Calculated properties

According to r2SCAN+rVV10, InHoCl6 (C2, #5) has a formation energy from the elements of -2.05 eV per atom.
At the r2SCAN level, Pd2Pt3Ga (P63/mcm) shows a formation energy from the elements of -0.33 eV per atom.
According to r2SCAN, CoMoP (Pnma, #62) has a formation energy from the elements of -0.56 eV per atom.
According to r2SCAN, orthorhombic silicon disulfide (Ibam, #72) has a formation energy from the elements of -0.76 eV per atom. Experiment gives it a formation enthalpy of -250 kJ/mol (298 K, thermochemical tables).
According to r2SCAN, Pd5GaP (P4/mmm) has a formation energy from the elements of -0.58 eV per atom.
According to r2SCAN, CuLa3GeS7 (P6_3, #173) has a formation energy from the elements of -1.80 eV per atom.
According to r2SCAN+rVV10, TiSi2O6 (C2/c, #15) has a formation energy from the elements of -3.14 eV per atom.
According to r2SCAN+rVV10, vacancy-ordered double perovskite Rb2TeBr6 (Fm-3m) has a formation energy from the elements of -1.19 eV per atom.
At the r2SCAN+rVV10 level, OsLiP (P4/nmm, #129) shows a formation energy from the elements of -0.46 eV per atom.
At the r2SCAN+rVV10 level, GdBrCl2 (Cm, #8) shows a formation energy from the elements of -2.44 eV per atom.
According to r2SCAN, Bi2Si6O15 (P6_3/m, #176) has a formation energy from the elements of -2.65 eV per atom.
According to r2SCAN, CoSmC2 (Amm2, #38) has a formation energy from the elements of -0.34 eV per atom.
At the r2SCAN level, Os3Mg8SiH18 (Cmmm, #65) shows a formation energy from the elements of -0.38 eV per atom.
According to r2SCAN+D3, La(SO4)Br (R3m) has a formation energy from the elements of -2.23 eV per atom.
According to PBEsol, Os3Ni3ScP4 (P-6, #174) has a formation energy from the elements of -0.63 eV per atom.
According to r2SCAN+rVV10, Au3Ag4Pt2 (P-3m1, #164) has a formation energy from the elements of -0.04 eV per atom.